Calculated properties

- LaZn2PN4 (I-42m, No. 121): r2SCAN+rVV10 volume 11.8 Å³ per atom
- Sr2PdO3 (Immm): r2SCAN+rVV10 volume 14.9 Å³ per atom [experimental value: volume 15.10 Å³/atom (diffraction)]
- Mn2Pt5Zn (Pbam): r²SCAN volume 14.7 Å³ per atom
- brezinaite (Cr3S4) (C2/m): r²SCAN volume 16.7 Å³ per atom [experimental value: volume 15.71 Å³/atom (diffraction)]
- nickel tungstate (P2/c, No. 13): r2SCANh volume 10.6 Å³ per atom [experimental value: volume 10.65 Å³/atom (diffraction)]
- AgCd3Cl8 (C2/m): r2SCAN+rVV10 volume 24.3 Å³ per atom
- Ga5Ge (Cmmm, No. 65): r²SCAN volume 18.1 Å³ per atom
- CrB-type LaGa: r²SCAN volume 28.0 Å³ per atom